1. V<sub>4</sub>Ru<sub>5</sub>Pd (space group #123): DFT (r2SCAN) log moment slope with log volume 5.71, hydrostatic bulk modulus 243 GPa
2. BaYCo4P4 (space group P4/mmm): DFT (r2SCAN) log moment slope with log volume 1.80, hydrostatic bulk modulus 104 GPa
3. FeCu<sub>2</sub>Al<sub>4</sub> (space group #166): DFT (r2SCAN) log moment slope with log volume 1.98, hydrostatic bulk modulus 120 GPa
4. MgTa<sub>4</sub>Ru<sub>5</sub> (space group #123): DFT (r2SCAN) log moment slope with log volume 4.12, hydrostatic bulk modulus 210 GPa
5. tetragonal CrB (space group I41/amd): DFT (r2SCAN) log moment slope with log volume 19.0, hydrostatic bulk modulus 265 GPa [experimental value: CrB (Cmcm): bulk modulus 269 GPa (powder, X-ray diffraction under hydrostatic compression)]
6. Y<sub>8</sub>ZnC<sub>4</sub> (space group #12): DFT (r2SCAN) log moment slope with log volume 2.47, hydrostatic bulk modulus 66.7 GPa
7. Eu<sub>2</sub>Co(SO<sub>4</sub>)<sub>2</sub>(TeO<sub>3</sub>)<sub>2</sub> (space group #2): r²SCAN+U log moment slope with log volume 0.04, hydrostatic bulk modulus 41.6 GPa
8. TlMo<sub>6</sub>O<sub>17</sub> (space group #164): r²SCAN+U log moment slope with log volume 1.19, hydrostatic bulk modulus 56.4 GPa